Task: estimate the vdW-DF-cx result for RuRhPtNi in Pmmm.
Answer: density of states within about 0.2 eV of the Fermi level 1.717 states/eV per atom, mean Fermi velocity 2.838 10⁵ m/s, spin polarisation near the Fermi level -6.11 % and largest spin moment on one atom 0.224 μB

Q: What does DFT (PBEsol) give for InAlN2 in Pmn2_1?
A: The lattice constant a is 3.296 Å, the lattice constant b is 5.844 Å, the lattice constant c is 5.289 Å, the density is 5.536 g/cm³, the mean distance to the nearest neighbour is 1.948 Å and the shortest distance from In to another atom is 2.117 Å.

Q: What does r2SCAN meta-GGA give for HfTiN2 in C2/m (ε_biax = +1.6% in the (001) plane)?
A: The longest distance from Ti to its first shell of neighbours is 2.269 Å and the strain normal to the (001) plane is -1.002 %.

Task: estimate the PBE0 result for SiGeO4 in F-43m.
Answer: computed smallest direct gap 6.876 eV

Experiment gives ZnCu (Pm-3m) a shear modulus of 36.9 GPa (298 K, Hill average of single-crystal elastic constants, ultrasonic), a C11 of 129.1 GPa (single crystal), a C12 of 109.7 GPa (experiment), a C44 of 82.4 GPa (experiment) and a Poisson's ratio of 0.356 (298 K, adiabatic, Hill average of single-crystal elastic constants, ultrasonic). Experiment gives ZnCu (bcc) a Young's modulus of 98.067 GPa (polycrystal).
Q: What does PET-OMat-S (machine-learned potential) give for B2 ZnCu?
A: The shear modulus (Hill average) is 33.03 GPa, the Young's modulus (Hill average) is 90.42 GPa, the elastic constant C11 is 122.7 GPa, the elastic constant C12 is 110.7 GPa, the elastic constant C44 is 83.53 GPa and the Poisson's ratio (Hill average) is 0.369.

In experiments on unstrained MnO2 (P42/mnm), the volume is 9.25 Å³/atom (diffraction).
Q: What does MACE-MPA-0 (machine-learned potential) give for β-manganese dioxide (ε_biax = -0.5% in the (100) plane)?
A: The volume is 9.7 Å³/atom.

Task: estimate the DFT (PBEsol) result for GaAl in R-3m (under biaxial strain of -3% in the (0001) plane, other dimensions fixed) (remark: doubtful: the k-mesh, or the interpolation on it, may be too coarse; without LO-TO splitting).
Answer: highest zone-center phonon frequency 285 cm-1

Q: What does rigid-ion Morse (force field) give for diopside (calcium magnesium metasilicate) in C2/c (ε_biax = +2% in the (001) plane)?
A: The energy relative to the unstrained cell is 4.984 meV/atom and the mean in-plane stress, positive in tension is 3.378 GPa.

Task: estimate the DFT (PBEsol) result for TiVFe2 in P4/mmm (uniaxial [001] strain of +1.2%).
Answer: net magnetic moment 0.17 μB/atom

Task: estimate the PBE+U result for Na3LiCrO4 in P-1.
Answer: formation energy -1.96 eV/atom

Q: What does GW (G₀W₀@PBE) give for CdZn2SSe2 in P3m1?
A: The computed smallest direct gap is 1.946 eV.

Experimentally, AlP (F-43m) has a smallest direct gap of 3.62 eV (experimental value from Madelung's handbook).
Task: estimate the r2SCAN meta-GGA result for 2H-aluminum phosphide.
Answer: computed smallest direct gap 2.909 eV

Task: estimate the r2SCAN+rVV10 result for copper(II) bromide in P-3m1.
Answer: lowest optical phonon at the zone centre (negative if imaginary) -72.23 cm⁻¹

Q: What does r2SCAN+rVV10 give for CoAg3Cu2Sn6 in P-3m1 (+3% [11-20] uniaxial strain, lateral dimensions fixed)?
A: The density of states within about 0.4 eV of the Fermi level is 0.444 states/eV per atom.

Q: What does r2SCAN+rVV10 give for WMoS4 in P-6m2 (ε_biax = +0.5% in the (0001) plane)?
A: The volume is 18.2 Å³/atom.

Q: What does PET-OMAD-S (machine-learned potential) give for Nb5Pt3Si8 in Pm?
A: The formation energy is -0.56 eV/atom.

Task: estimate the MACE-MPA-0 (machine-learned potential) result for NaLaSn2O6 in Fm-3m (at 12 GPa).
Answer: enthalpy relative to the P4/mmm structure 67.53 meV/atom

Q: What does r2SCAN meta-GGA give for Sr2HfZrO6 in P4/mmm?
A: The mean electron effective mass is 0.52 m_e.

Task: estimate the DFT (PBE) result for IrAl5Cu in P-6m2 (remark: doubtful: the k-mesh, or the interpolation on it, may be too coarse).
Answer: density 6.070 g/cm³, mean distance to the nearest neighbour 2.650 Å, lattice constant a 2.877 Å, lattice constant c 29.82 Å and mean distance from the Ir site to its 12 nearest neighbours 2.735 Å

Task: estimate the DFT (PBEsol) result for Zr3Al3C5 in P6_3/mmc (under biaxial strain of -3.6% in the (11-20) plane, other dimensions fixed).
Answer: mean distance to the nearest neighbour 2.077 Å, shortest distance from C to its first shell of neighbours 1.890 Å and longest distance from C to its first shell of neighbours 2.321 Å

Experimentally, LaScO3 (perovskite, Pnma) at ambient pressure has a density of 5.786 g/cm³ (from unit-cell volume).
Q: What does DFT (PBEsol) give for lanthanum scandate in I4/mcm (under 10 GPa pressure)?
A: The lattice constant a is 5.531 Å, the lattice constant c is 8.016 Å, the density is 6.281 g/cm³, the mean distance to the nearest neighbour is 2.104 Å, the shortest distance from La to its first shell of neighbours is 2.431 Å and the longest distance from La to its first shell of neighbours is 2.431 Å.

Task: estimate the PET-OMat-S (machine-learned potential) result for TaNbN2 in P-6m2.
Answer: shear modulus (Hill average) 105.7 GPa, Young's modulus (Hill average) 283.6 GPa, elastic constant C11 392.5 GPa, elastic constant C12 199.7 GPa, elastic constant C13 275.8 GPa and elastic constant C33 438.8 GPa

Q: What does rev-vdW-DF2 give for P4S5 in P21/m (+0.75% uniaxial strain along [001]) (remark: doubtful)?
A: The hole mass (harmonic mean over directions) is 1.621 m_e.

Q: What does DFT (PBE) give for SnGeBi4Te8 in C2/m (ε_biax = -2.25% in the (001) plane)?
A: The lattice constant a is 26.68 Å, the lattice constant b is 4.310 Å, the lattice constant c is 7.882 Å, the density is 7.559 g/cm³, the mean distance to the nearest neighbour is 3.043 Å and the shortest distance from Te to its first shell of neighbours is 2.994 Å.

Task: estimate the DFT (PBEsol) result for tellurium in Pm-3m (remark: doubtful: it includes the strain energy of another functional's geometry).
Answer: energy relative to the P3121 structure 20.33 meV/atom

Q: What does DFT-LDA give for HgGa5 in P-6m2?
A: The density of states within about 0.2 eV of the Fermi level is 0.383 states/eV per atom.

Q: What does HSE03 give for an ultrathin sheet of B2PN?
A: The ionization energy is 5.34 eV.

Task: estimate the EAM (force field) result for Co10NiCu in P3m1 (ε_biax = +0.8% in the (0001) plane).
Answer: volume 11.3 Å³/atom

When Ni (bcc, Im-3m) is measured, the saturation moment per atom is 0.52 μB (film, grown on GaAs(100), thickness up to 3.5 nm).
Q: What does DFT (PBE) give for body-centered cubic nickel?
A: The net magnetic moment is 0.55 μB/atom.

Q: What does DFT (PBE) give for PbSnSSe in R3m (under 2 GPa pressure)?
A: The volume is 26.3 Å³/atom.

Task: estimate the SevenNet-l3i5 (machine-learned potential) result for Sn2GeSiO8 in Pmmm.
Answer: formation energy -1.77 eV/atom

Task: estimate the DFT (PBE) result for Y2ScAlN4 in R-3m.
Answer: volume 12.4 Å³/atom